| formula | space group | method | remark | volume [Å^3/atom] | measured |
|---|---|---|---|---|---|
| Ni2B | I4/mcm | PBE | - | 8.8 | volume = 8.82 Å³/atom (diffraction) |
| IrO2 | P42/mnm | AM05 | - | 10.5 | volume = 10.68 Å³/atom (diffraction) |
| HoRh2 | Fd-3m | HSE06+D3 | - | 16.4 | volume = 17.06 Å³/atom (diffraction) |
| MnSiO3 | P21/c | PBEsol | - | 11.6 | volume = 11.39 Å³/atom (diffraction) |
| copper aluminate spinel | - | PET-OMat (a learned potential that was trained on PBE), at its own relaxed structure and not DFT's | - | 9.7 | volume = 9.33 Å³/atom (diffraction) |
| cubic thallium(III) oxide | - | BLYP | - | 16.3 | volume = 14.65 Å³/atom (diffraction) |
| topaz-OH (Al₂SiO₄(OH)₂) | Pnma | PBE | - | 8.4 | - |
| trigonal Ba₃Bi₂TeO₉ | P3̄c1 | r2SCAN0 | - | 16.2 | volume = 16.41 Å³/atom (diffraction) |
| 3R-silver gallium oxide | - | LAK | - | 12.5 | AgGaO2 (Pna21): volume = 13.59 Å³/atom (293 K, diffraction) |
| hexagonal Nd₃Ni₁₃B₂ | P6/mmm | PBE0 | - | 13.2 | volume = 13.14 Å³/atom (diffraction) |
| orthorhombic Pb₃Bi₂S₆ | Cmcm | B3LYP | it relaxed far from the starting structure | 28.1 | volume = 25.89 Å³/atom (diffraction) |
| cubic rubidium hexabromostannate | - | PBE | - | 37.0 | - |
| orthorhombic praseodymium scandate | - | HSE06+D3 | - | 12.8 | volume = 13.01 Å³/atom (298 K, diffraction) |
| rutile-type nickel fluoride | - | B3LYP | - | 11.5 | volume = 11.11 Å³/atom (diffraction) |
| orthorhombic gadolinium orthoferrite | - | optB88-vdW | - | 11.6 | volume = 11.50 Å³/atom (diffraction) |
| monoclinic H₃PO₄ (phosphoric acid) | P2₁/c | BLYP | it relaxed far from the starting structure | 18.7 | volume = 9.80 Å³/atom (293 K, diffraction) |
| cubic Cd₄As₂I₃ | Pa3̄ | rVV10 | - | 32.4 | volume = 30.46 Å³/atom (diffraction) |
| hexagonal tantalum diboride | - | LAK | - | 9.3 | volume = 8.81 Å³/atom (diffraction) |
| cubic TiFe | Pm3̄m | revPBE | - | 13.1 | volume = 13.18 Å³/atom (diffraction) |
| orthorhombic CuFe₂S₃ | - | r2SCAN+rVV10 | - | 18.1 | volume = 18.59 Å³/atom (diffraction) |
| orthorhombic BiPS₄ (bismuth thiophosphate) | Ibca | RPBE | it relaxed far from the starting structure | 31.2 | volume = 24.13 Å³/atom (diffraction) |
| La2S3 | Pnma | r²SCAN | - | 25.3 | volume = 25.78 Å³/atom (diffraction) |
| Ca4Al6WO16 | I-43m | LDA | - | 14.7 | volume = 14.85 Å³/atom (diffraction) |
| Cs4Ge(P2Se6)2 | Pca21 | PBE | it relaxed far from the starting structure | 36.4 | volume = 32.01 Å³/atom (293 K, diffraction) |